{"formula": "AlBAs2(11-20)", "sg": "R3m", "case": "12.8-Å-thick slab", "xc": "HSE", "calculated direct band gap [eV]": 1.431}
{"formula": "Pb(001)", "sg": "Fm-3m", "case": "9.8-Å-thick slab", "xc": "PW91", "remark": "doubtful: it includes the strain energy of another functional's geometry", "specific surface energy [J/m²]": 0.27, "experiment": "Pb (fcc, Fm-3m): mean surface energy = 0.61 J/m² (best value, extrapolated to 0 K)"}
{"formula": "SnSi2CGe2", "sg": "Imm2", "case": "(010) surface, 5.8 Å film", "xc": "GGA-PBE", "mean NN distance [Å]": 2.255, "separation of the film's two opposite outermost atomic planes [Å]": 4.843, "minimum nearest-neighbour distance [Å]": 1.931}
{"formula": "Cu3Au-type Pt3Cd(111)", "case": "9.2-Å-thick slab", "xc": "r²SCAN", "calculated band gap [eV]": 0.00}
{"formula": "ordered CuGaS0.5Se1.5", "sg": "C2", "case": "neutral Se vacancy (site 1 of 2), 32-atom simulation cell", "xc": "GGA-PBE", "average outward breathing displacement of the defect's nearest neighbours [Å]": 0.051, "maximum change in position of a host atom [Å]": 0.593}
{"formula": "NiRu(110)", "sg": "P4/mmm", "case": "7.2-Å-thick slab", "xc": "vdW-DF-cx", "remark": "doubtful: it includes the strain energy of another functional's geometry", "specific surface energy [J/m²]": 3.13}
{"formula": "ordered Cd0.5Hg0.5S(100)", "sg": "Pca21", "case": "3.6-Å-thick slab", "xc": "GGA-PBEsol", "electron affinity χ [eV]": 4.13}
{"formula": "Fe2Co3Ni3", "sg": "P-4m2", "xc": "SevenNet-l3i5 (machine-learned potential)", "bulk modulus B [GPa]": 182}
{"formula": "AuCu3-type YIn3", "sg": "Pm-3m", "case": "neutral In-on-Y antisite defect, 32-atom host supercell, In-rich regime", "xc": "r²SCAN", "remark": "doubtful: it includes the strain energy of another functional's geometry", "E_f [eV]": 0.99}
{"formula": "antifluorite Mg2Sn", "sg": "Fm-3m", "xc": "GGA-PBEsol", "volume [Å³ per atom]": 25.5, "experiment": "volume = 25.73 Å³/atom (diffraction)"}
{"formula": "GeSi4C", "sg": "P3m1", "xc": "PET-MAD-S 1.6 (machine-learned potential)", "lowest ω_opt(Γ) (< 0 if imaginary) [cm^-1]": 102.3}
{"formula": "ordered GaAs0.25P0.75", "sg": "P-43m", "xc": "PET-OMAD-S (machine-learned potential)", "volume [Å³ per atom]": 20.7}
{"formula": "GaAl2N3", "sg": "Imm2", "case": "(010) surface, 4.7 Å film", "xc": "HSE06@PBE", "calculated band gap [eV]": 2.72, "experiment": "GaAl2N3 (alloy, P63mc): band gap = 4.87 eV (film, optical transmittance and reflectance)"}
{"formula": "alumotantite (AlTaO4)", "case": "(010) facet, 5.6-Å-thick slab", "xc": "GGA-PBEsol", "specific surface energy [J/m²]": 0.95}
{"formula": "SnPt2Se6", "sg": "P-3m1", "case": "neutral Sn vacancy, 36-atom simulation cell", "xc": "PBE+D3(BJ)", "average outward breathing displacement of the defect's nearest neighbours [Å]": -0.087, "maximum change in position of a host atom [Å]": 0.272}
{"formula": "WGeSi(100)", "sg": "C2/m", "case": "4.1-Å-thick slab", "xc": "GGA-PBE", "near-Fermi-level density of states (DOS, window half-width ≈ 0.2 eV) [states/eV per atom]": 0.496}
{"formula": "CoCu", "sg": "P-6m2", "case": "(11-20) surface, 3.7 Å film", "xc": "GGA-PBEsol", "near-Fermi-level density of states (DOS, window half-width ≈ 0.2 eV) [states/eV per atom]": 1.188, "spin polarisation near the Fermi level [%]": -64.69, "maximum local spin moment [μB]": 1.974}
{"formula": "W2ReS6", "sg": "Cm", "xc": "PBE+D3(BJ)", "unit-cell parameter a [Å]": 12.22, "lattice parameter b [Å]": 3.137, "c-axis lattice parameter [Å]": 9.408, "ρ [g/cm3]": 8.057, "mean NN distance [Å]": 2.401, "interaxial angle β in the conventional cell [°]": 121.4}
{"formula": "TaTe2", "sg": "P63/mmc", "xc": "optB88-vdW", "remark": "doubtful: it includes the strain energy of another functional's geometry", "formation energy from the elements [eV atom⁻¹]": -0.32}
{"formula": "smithsonite (ZnCO3)", "sg": "R-3c", "case": "neutral C vacancy, supercell size: 40 atoms, reference: pure elements", "xc": "DFT-LDA", "remark": "doubtful: it includes the strain energy of another functional's geometry", "E_f [eV]": 10.12}
{"formula": "LiPbOI", "sg": "C2/m", "xc": "HSE06@PBE", "calculated max. energy gap near E_F [eV]": 3.260, "calculated HOMO-LUMO gap [eV]": 3.260}
{"formula": "BaNCSCl", "sg": "P21/m", "xc": "HSE06@PBE", "calculated direct band gap [eV]": 5.249}
{"formula": "LaPdCu4", "sg": "R3m", "case": "In at the Pd position, site fraction 1/4", "xc": "GGA-PBEsol", "unit-cell parameter a [Å]": 5.012, "c-axis lattice parameter [Å]": 13.17, "mean distance between the dopant and its 12 nearest neighbours [Å]": 2.844, "change in cell volume per atom [%]": 2.261}
{"formula": "Ti2PtNiSi2", "sg": "Pmn21", "case": "Ag substituting for Pt, 1 in 4", "xc": "AM05", "remark": "doubtful: it includes the strain energy of another functional's geometry", "substitutional energy [eV]": 2.47}
{"formula": "AlV(11-20)", "sg": "P-6m2", "case": "6.8-Å-thick slab", "xc": "PET-OMAD-S (machine-learned potential)", "specific surface energy [J/m²]": 2.07}
{"formula": "ordered GaTe0.25Se0.25S0.5", "sg": "Cm", "case": "2D form, 1-layer slab", "xc": "MS2", "remark": "doubtful", "ionisation energy [eV]": 5.68}
{"formula": "chalcopyrite AgInSe2", "sg": "I-42d", "xc": "PET-MAD-S 1.6+D3(BJ) (machine-learned potential)", "volume [Å³ per atom]": 27.5, "experiment": "volume = 27.27 Å³/atom (diffraction)"}
{"formula": "calcite-type InBO3", "sg": "R-3c", "case": "Hg at the B position, site fraction 1/8", "xc": "r²SCAN", "net magnetic moment of the simulation cell (spin only) [μB]": 1, "maximum local spin moment [μB]": 0.213}
{"formula": "CsTlClBr(110)", "sg": "P4mm", "case": "6.9-Å-thick slab", "xc": "GGA-PBEsol", "ionisation energy [eV]": 5.27}
{"formula": "ordered Si0.375Ge0.625", "sg": "P-43m", "case": "Bi at the Ge position (next to 4 Ge), site fraction 1/20", "xc": "GGA-PBEsol", "substitutional energy [eV]": 1.37}
{"formula": "TiZr2N3", "sg": "P-3m1", "case": "neutral Ti vacancy, 24-atom cell", "xc": "GGA-PBEsol", "near-Fermi-level density of states (DOS, window half-width ≈ 0.4 eV) [states/eV per atom]": 0.320}
{"formula": "pyrite-type PtBi2(001)", "sg": "Pa-3", "case": "10.3-Å-thick slab", "xc": "GGA-PBE", "mean NN distance [Å]": 2.765, "separation of the film's two opposite outermost atomic planes [Å]": 8.320, "minimum nearest-neighbour distance [Å]": 2.760}